{"compound": "FeNi2", "space_group": "Cmcm, #63", "method": "LDA", "remark": "doubtful: it includes the strain energy of another functional's geometry", "formation energy from the elements [eV per atom]": 0.01}
{"compound": "Ba2CaOsO6", "space_group": "Fm-3m", "system": "at 12 GPa", "method": "HSEsol", "magnetic moment per atom [μB/atom]": 0.20}
{"compound": "Cs2AgTiF6", "space_group": "Fm-3m, #225", "method": "PBE", "remark": "doubtful: the average over energy may be far from the value at the Fermi level itself, and can even change the other way", "DOS near EF (about ±0.2 eV) [states/eV per atom]": 0.794}
{"compound": "PtCoSi", "space_group": "Pm, #6", "system": "same cell size and shape as PtPdSi", "method": "PBEsol", "DOS near EF (about ±0.2 eV) [states/eV per atom]": 0.779, "spin polarization near EF [%]": -64.11, "maximum local spin moment [μB]": 1.329}
{"compound": "Ba2ZrTiO6", "space_group": "Fm-3m, #225", "system": "+1% [110] uniaxial strain", "method": "rigid-ion Morse (force field)", "ΔE vs. the undeformed cell [meV per atom]": 0.992, "uniaxial stress (+ tensile, − compressive) [GPa]": 2.303}
{"compound": "CaCeFe2O6", "space_group": "R32, #155", "system": "pressurized to 4 GPa", "method": "CHGNet 0.3.0 (machine-learned potential)", "cell volume per atom [Å3/atom]": 11.4}
{"compound": "InGa3As4", "space_group": "R3m, #160", "method": "PBE", "formation energy from the elements [eV per atom]": -0.30}
{"compound": "Bi5SbSe4Te5", "space_group": "Cm", "method": "LDA", "cell volume per atom [Å3/atom]": 30.1}
{"compound": "famatinite-type Cu3AsSe4", "system": "-1.5% [100] uniaxial strain", "method": "PW91", "DOS near EF (about ±0.2 eV) [states/eV per atom]": 0.334}
{"compound": "AgAuSn2", "space_group": "P-3m1, #164", "method": "PET-OMat-S (machine-learned potential)", "c44 [GPa]": 18.86, "Poisson's ratio (Voigt–Reuss–Hill average)": 0.397, "longitudinal sound velocity vl (polycrystalline) [km s⁻¹]": 2.964, "speed of sound (shear waves, polycrystal) [km s⁻¹]": 1.223, "θD from elastic constants [K]": 142.6}
{"compound": "TaWTe4", "system": "freestanding sheet, in-plane strain: +1.5%, biaxial", "method": "PET-OMat-S (machine-learned potential)", "ΔE vs. the undeformed cell [meV per atom]": 3.792, "average in-plane stress (tensile positive) [N/m]": 1.041}
{"compound": "fcc Sc", "method": "PBE", "DOS near EF (about ±0.2 eV) [states/eV per atom]": 1.980, "VRH shear modulus G [GPa]": 22.46, "isotropic Young's modulus in the Voigt–Reuss–Hill (VRH) scheme [GPa]": 58.81, "c11 [GPa]": 69.57, "c12 [GPa]": 42.39, "c44 [GPa]": 31.44, "observed": "Sc (P63/mmc): shear modulus 29.4 GPa (298 K); Sc (α, hcp, P63/mmc): Young's modulus 75.2 GPa (300 K)"}
{"compound": "CsLi2Cl3", "space_group": "Cmcm", "method": "PBEsol", "remark": "doubtful", "harmonic average of the effective mass of holes over crystal directions [m_e]": 4.739}
{"compound": "Mo2Ru2CN3", "space_group": "P3m1", "method": "PBE", "cell volume per atom [Å3/atom]": 10.5}
{"compound": "Pd2Au3In2Sb3", "space_group": "P2/m, #10", "method": "PBE", "DOS near EF (about ±0.2 eV) [states/eV per atom]": 0.407}
{"compound": "Ti3NiSi4", "space_group": "Pm, #6", "method": "PBE", "remark": "doubtful: it includes the strain energy of another functional's geometry", "formation energy from the elements [eV per atom]": -0.54}
{"compound": "SnCdS2", "space_group": "P4mm, #99", "system": "pressurized to 2 GPa", "method": "PBE", "calculated band gap Eg [eV]": 0.00}
{"compound": "Ga2AlB3P6", "space_group": "Amm2, #38", "method": "PBE0@PBE", "calculated minimum vertical band gap [eV]": 2.173}
{"compound": "GaAs", "space_group": "P63mc", "system": "on the lattice of InAs", "method": "GFN1-xTB (tight binding)", "VRH shear modulus G [GPa]": 22.94, "isotropic Young's modulus in the Voigt–Reuss–Hill (VRH) scheme [GPa]": 53.01, "c11 [GPa]": 58.08, "c12 [GPa]": 12.02, "c13 [GPa]": 6.96, "c33 [GPa]": 62.60, "observed": "unstrained GaAs (F-43m): shear modulus 47 GPa (polycrystal, 298 K), Young's modulus 117 GPa"}
{"compound": "ZrTi2GeO8", "space_group": "P2, #3", "system": "+3% [010] uniaxial strain", "method": "PET-OMat-S (machine-learned potential)", "cell volume per atom [Å3/atom]": 12.3}
{"compound": "Ta2Nb2WC5", "space_group": "R-3m", "system": "+2% biaxial strain in the (0001) plane", "method": "r²SCAN", "ΔE vs. the undeformed cell [meV per atom]": 15.96, "mean in-plane normal stress in the tension-positive convention [GPa]": 11.64}
{"compound": "monoclinic LaTaO4", "system": "+0.5% [010] uniaxial strain", "method": "LDA", "cell volume per atom [Å3/atom]": 13.1, "observed": "unstrained LaTaO4 (P21/c): volume 13.63 Å³/atom (diffraction)"}
{"compound": "KYTi2O6", "space_group": "P4/mmm", "method": "PBE", "remark": "doubtful", "effective mass of electrons [m_e]": 0.57}
{"compound": "fluorite CaF2", "method": "HSEsol", "calculated band gap Eg [eV]": 9.38, "observed": "band gap 11.8 eV"}